DFT results

According to r²SCAN+U, triclinic Mg₂InMoO₆ (P1, #1) has a rms displacement at 298 K (Mg, a) of 0.071 Å, a rms displacement at 298 K (Mg, b) of 0.072 Å, a rms displacement at 298 K (Mg, c) of 0.076 Å, a rms displacement at 298 K (In, a) of 0.062 Å, a rms displacement at 298 K (In, b) of 0.064 Å and a rms displacement at 298 K (In, c) of 0.068 Å.
According to DFT (r2SCAN), tetragonal Ti₂Pd₉Au (P4/mmm, #123) has a quadrupole coupling size (Au) of 73.9 MHz and a highest NQR line (Au) of 36.9 MHz.
At the r²SCAN+SOC level, tetragonal CrMn₃Ni₁₂ (P4/mmm, #123) shows an orbital moments (spins along c, Cr) of 0.010 μB and an orbital moments (spins along a, Cr) of 0.009 μB.
At the DFT (r2SCAN) level, trigonal SrRuIrO₆ (P312, #149) shows a rms displacement at 298 K (O, c) of 0.101 Å and a rms displacement at 298 K (O, perpendicular to c) of 0.091 Å.
According to DFT (r2SCAN), La2IrIn (Cmcm) has a quadrupole coupling size (Ir) of 979 MHz and a highest NQR line (Ir) of 491 MHz.
According to DFT (r2SCAN), a neutral Sn vacancy in LaZnSn (P63/mmc) (Sn-rich) has a unrelaxed formation energy of 3.35 eV.
According to DFT (r2SCAN), HfPd3Au2 (Cmmm) has a quadrupole coupling size (Au) of 144 MHz and a highest NQR line (Au) of 71.8 MHz.
According to r²SCAN, corrected for spin-orbit coupling, C15 CsBi₂ has a formation energy of -0.42 eV per atom.
According to DFT (r2SCAN), tetragonal YAu₂ZnGa (I4̄m2, #119) has a field gradient Vzz (Au) of -21.5 ×10²¹ V/m², a field gradient's asymmetry (Au) of 0.04, a quadrupole coupling size (Au) of 284 MHz and a highest NQR line (Au) of 142 MHz.
At the r²SCAN+rVV10 level, a neutral oxygen vacancy (V_O) in trigonal ZrMo₂O₈ (P3̄m1, #164) (site 2d at 1/3 2/3 0.62, O-rich) shows a unrelaxed formation energy of 5.14 eV and a change of net moment of 0.0 μB.
At the r²SCAN+rVV10 with HSE06 band edges level, P63/mmc BN(0001) on I-42d SiO2(101) shows a valence offset (film less substrate) of 3.51 eV and a conduction offset (film less substrate) of 1.18 eV.
According to DFT (r2SCAN), the 197Au Mössbauer spectrum of rhombohedral AuHfN (R3̄m, #166) has a quadrupole splitting (Au) of -1.11 mm/s, a field gradient Vzz (Au) of -10.4 ×10²¹ V/m² and a field gradient's asymmetry (Au) of 0.00.
At the r²SCAN+SOC level, rhombohedral V₃W₃Al₂ (R32, #155) shows an orbital moments (spins along c, V) of -0.025 μB and an orbital moments (spins along a, V) of -0.023 μB.
In experiments on Mn2FeO4 (alloy, I41/amd), the ordered moment is 4.65 μB (for Mn, 10 K, neutron powder diffraction). According to hybrid DFT (HSE06), Mn2FeO4 (C2/c) has a sizes of the largest moments within atomic spheres (Mn) of 4.02 μB, a sizes of the largest moments within atomic spheres (Fe) of 3.99 μB and a sizes of the largest moments within atomic spheres (O) of 0.16 μB.
At the DFT (r2SCAN) level, Nd2Cu(SO4)2(TeO3)2 (P-1) (at 300 K) shows a median free path (heat carriers) of 22 nm.
According to DFT (r2SCAN), the 193Ir Mössbauer spectrum of tetragonal Nb₂IrAu (P4/mmm, #123) has a quadrupole splitting (Ir) of 0.04 mm/s, a field gradient Vzz (Ir) of 0.26 ×10²¹ V/m² and a field gradient's asymmetry (Ir) of 0.00.
At the r²SCAN+rVV10 with HSE06 band edges level, a bilayer with SnSe on top of BiBrTe (remark: unreliable, as it has next to no gap) shows an electron barrier from the lower sheet into the upper of 1.414 eV.
According to r²SCAN+rVV10 with HSE06 band edges, a film of PbS(110) (Fm3̄m) on CaB₂O₄(001) (Pbcn) (remark: this method missed its lab check) has a conduction offset (film less substrate) of -3.42 eV.
According to r²SCAN with HSE06 band edges, a tungsten-for-tantalum substitution (W_Ta) in orthorhombic CaBi₂Ta₂O₉ (Cmc2₁, #36) has a zero phonon line (hole capture at charge 0) of 3.42 eV, a relaxation energy (hole capture at charge 0) of 0.84 eV, a mean phonon energy (hole capture at charge 0) of 85 meV, a lower bound on the Huang Rhys factor (hole capture at charge 0) of 9.9, a classical barrier to nonradiative capture (hole capture at charge 0) of 1.98 eV and an emission peak if radiative (hole capture at charge 0) of 2.58 eV.
At the DFT (r2SCAN) level, Pd4Pt4Au (I4/mmm) shows a field gradient Vzz (Au) of -1.32 ×10²¹ V/m², a field gradient's asymmetry (Au) of 0.00, a quadrupole coupling size (Au) of 17.5 MHz and a highest NQR line (Au) of 8.73 MHz.
At the HSE06+SOC level, p-type transport in double perovskite Sr₂YSbO₆ (remark: The holes are so heavy that they may hop rather than move in bands, which the calculation assumes) shows a highest power factor over relaxation time (900 K) of 26 ×10¹⁰ W/(m K² s).
At the DFT (r2SCAN) level, hexagonal Y₃IrPt₂Sn₃ (P6̄2m, #189) shows a field gradient Vzz (Pt) of 39.5 ×10²¹ V/m² and a field gradient's asymmetry (Pt) of 0.00.
At the HSE06+SOC level, tetragonal Hg₂GeSiAs₄ (I4̄, #82) shows a undoped Seebeck coefficient (a, 300 K) of -171 μV/K, a undoped Seebeck coefficient (a, 600 K) of -102 μV/K, a undoped Seebeck coefficient (a, 900 K) of -83 μV/K, a undoped Seebeck coefficient (c, 300 K) of -122 μV/K, a undoped Seebeck coefficient (c, 600 K) of -93 μV/K and a undoped Seebeck coefficient (c, 900 K) of -78 μV/K.
According to DFT (r2SCAN), hexagonal La₃Pt₂AuIn₃ (P6̄2m, #189) has a field gradient Vzz (Au) of 7.22 ×10²¹ V/m², a field gradient's asymmetry (Au) of 0.00, a quadrupole coupling size (Au) of 95.5 MHz and a highest NQR line (Au) of 47.8 MHz.